{"formula": "BaLaAlO4", "sg": "I4mm", "xc": "PBEsol", "C13 [GPa]": 104.2, "C33 [GPa]": 233.8, "C44 [GPa]": 63.33, "Poisson's ratio νH in the Hill approximation": 0.291, "polycrystalline longitudinal elastic wave velocity vl [km/s]": 6.094, "transverse sound velocity vt of the polycrystalline aggregate [km/s]": 3.310}
{"formula": "MgZnRh4O8", "sg": "F-43m", "xc": "PBE", "atomic volume [A^3/atom]": 11.4}
{"formula": "Mn2SeTe", "sg": "P2/m", "case": "uniaxial strain ε = -1.5% along [001]", "xc": "HSE06", "computed energy band gap [eV]": 1.28, "experiment": "Mn2SeTe (alloy, P63mc): band gap = 2.7 eV (film, UV-visible optical transmission)"}
{"formula": "Ir2Si", "sg": "P63/mmc", "case": "external pressure of 5 GPa", "xc": "r2SCAN", "change in cell volume [%]": -1.580}
{"formula": "InGaN2", "sg": "P3m1", "xc": "PBE", "atomic volume [A^3/atom]": 13.9}
{"formula": "CoNiAl", "sg": "P3m1", "case": "-1.5% biaxial strain in the (10-10) plane", "xc": "PBEsol", "atomic volume [A^3/atom]": 11.2}
{"formula": "h-WO3", "sg": "P6/mmm", "xc": "PET-OMAD-S (machine-learned potential)", "atomic volume [A^3/atom]": 15.0, "experiment": "volume = 14.99 Å³/atom (diffraction)"}
{"formula": "Hf2NbMoN4", "sg": "P3m1", "case": "(0001) biaxial strain, ε = -0.8%", "xc": "r2SCAN", "computed energy band gap [eV]": 0.00}
{"formula": "wurtzite CdTe", "sg": "P63mc", "case": "at 2 GPa", "xc": "PBEsol", "change in cell volume [%]": -4.256}
{"formula": "HfZrO4", "sg": "Cmmm", "xc": "PBEsol", "computed Eg^dir [eV]": 3.614}
{"formula": "MgSiAs2", "sg": "Pna21", "xc": "PBEsol", "cell parameter a [Å]": 6.838, "unit-cell edge length b [Å]": 8.332, "length of lattice vector c [Å]": 6.596, "calculated density [g/cm³]": 3.575, "mean nearest-neighbor separation [Å]": 2.412}
{"formula": "H4FeMnO4", "sg": "P2/m", "xc": "rVV10", "remark": "not the ground state", "E_f [eV atom⁻¹]": -1.08}
{"formula": "γ-InSe", "sg": "R3m", "xc": "HSE06@PBE", "computed Eg^dir [eV]": 0.847, "experiment": "smallest direct gap = 1.35 eV (rhombohedral)"}
{"formula": "CaHBr", "sg": "P4/nmm", "case": "+1% biaxial strain in the (001) plane", "xc": "HSE06", "computed energy band gap [eV]": 4.96}
{"formula": "InGaPAs", "sg": "R3m", "case": "(0001) biaxial strain, ε = -2.4%", "xc": "PET-MAD-S 1.6 (machine-learned potential)", "energy difference ΔE with respect to the unstrained lattice [meV per atom]": 12.03, "mean in-plane stress σ∥ (positive = tensile) [GPa]": -3.413}
{"formula": "HfZrTiN3", "sg": "P3m1", "case": "(0001) biaxial strain, ε = -0.5%", "xc": "WC", "DOS within ~0.2 eV of EF [states/eV per atom]": 0.336}
{"formula": "Co3Pd5Ni2", "sg": "P3m1", "case": "+3% uniaxial strain along [11-20]", "xc": "PBE", "atomic volume [A^3/atom]": 13.5}
{"formula": "YInGa2O6", "sg": "P-3m1", "case": "(0001) biaxial strain, ε = +1.5%", "xc": "PET-OMAD-S (machine-learned potential)", "energy difference ΔE with respect to the unstrained lattice [meV per atom]": 3.725, "mean in-plane stress σ∥ (positive = tensile) [GPa]": 3.232}
{"formula": "Ti12BCSi4", "sg": "P-62m", "case": "+0.8% biaxial strain in the (0001) plane", "xc": "PBE", "cell parameter a [Å]": 6.812, "length of lattice vector c [Å]": 6.540, "calculated density [g/cm³]": 4.483, "mean nearest-neighbor separation [Å]": 2.484, "minimum first-shell distance around Si [Å]": 2.644, "maximum distance from Si to its first-shell neighbors [Å]": 2.660}
{"formula": "NiFe", "sg": "R-3m", "xc": "r2SCAN", "DOS within ~0.2 eV of EF [states/eV per atom]": 0.912, "average vF [10⁵ m/s]": 3.654, "spin polarization P close to the Fermi level [%]": -69.98, "largest local magnetic moment (spin contribution) [μB]": 2.837, "experiment": "Fe0.5Ni0.5 (alloy, Fm-3m): ordered moment = 2.54 μB (single crystal, for Fe, 300 K, disordered, neutron scattering)"}
{"formula": "Mg5ZnO6", "sg": "P31m", "case": "(10-10) biaxial strain, ε = +3%", "xc": "PBE", "computed Eg^dir [eV]": 2.893}
{"formula": "InLi7O4", "sg": "Pmmm", "xc": "TPSS", "remark": "doubtful: it includes the strain energy of another functional's geometry", "E_f [eV atom⁻¹]": -1.44}
{"formula": "Ca3Co8Sb4", "sg": "Fm-3m", "xc": "PBE", "largest local magnetic moment (spin contribution) [μB]": 1.110}
{"formula": "AlSc2N3", "sg": "C2/m", "case": "C2/m ordered phase, 44% dissimilar pairs", "xc": "r2SCAN", "calculated density [g/cm³]": 4.218, "mean nearest-neighbor separation [Å]": 2.148, "cell parameter a [Å]": 16.01, "unit-cell edge length b [Å]": 3.088, "length of lattice vector c [Å]": 5.357, "conventional unit cell angle β [degrees]": 109.1}